First-principles data

crystal	space group	system	measured	theory	remark	result
NbCrNi₁₄	P4/mmm, #123	neutral Nb(Ni) defect (site 5 of 5), 32-atom cell	-	PBEsol	doubtful	net spin moment of the cell 2.966 μB
K2NiF4-type dicalcium silicate(100) surface	-	8.9 Å film	-	SG4	-	ionization potential 4.0 eV
SrMg₄La	F-43m, #216	neutral Oᵢ defect, 24-atom cell, from the pure elements	-	WC	doubtful: it includes the strain energy of another functional's geometry	defect formation energy -4.8 eV
MgAg₆Bi	P-6m2, #187	neutral Bi(Ag) defect (site 2 of 2), 24-atom cell	-	TPSS	-	density of states within about 0.4 eV of the Fermi level 0.308 states/eV per atom
In₃Al₃N₂As₄	P3m1, #156	Ge(As) defect (site 3 of 4), 1 in 12	-	PBEsol	-	density of states within about 0.4 eV of the Fermi level 0.130 states/eV per atom
VRh₈	-	film with its surfaces parallel to the (100) planes, about 8 Å thick ({110} on the underlying cubic axes), with Ni for the outermost Rh	-	PBEsol	-	work function 4.6 eV
EuMg₂Sb₂	P-3m1, #164	neutral Mg(Eu) defect, 30-atom cell	-	PBEsol	-	mean outward shift of the defect site's first shell of neighbours -0.094 Å; largest shift of a host atom 0.095 Å
MgScGaSe₄	P222, #16	-	-	LDA	doubtful: it includes the strain energy of another functional's geometry	energy of mixing from MgSc2Se4 and MgGa2Se4 in the P-42m structure 21.41 meV/atom
Zr₂Ni₃CuGa₂	P3m1, #156	-	-	r2SCAN	-	density of states within about 0.2 eV of the Fermi level 0.422 states/eV per atom
TaFeGe	P63mc	(11-20) surface, 4.1 Å film	-	HSE06	doubtful: it includes the strain energy of another functional's geometry	surface energy 1.3 J/m²
rock-salt gadolinium bismuthide	-	-	-	r2SCAN	-	density of states within about 0.2 eV of the Fermi level 0.097 states/eV per atom; largest spin moment on one atom 6.794 μB
Mn₃N₂ (manganese(II) nitride)	P4/mmm, #123	-	Mn3N2 (I4/mmm): ordered moment = 3.4 μB (for Mn, 11 K, neutron powder diffraction)	HSE06	-	largest spin moment on one atom 3.834 μB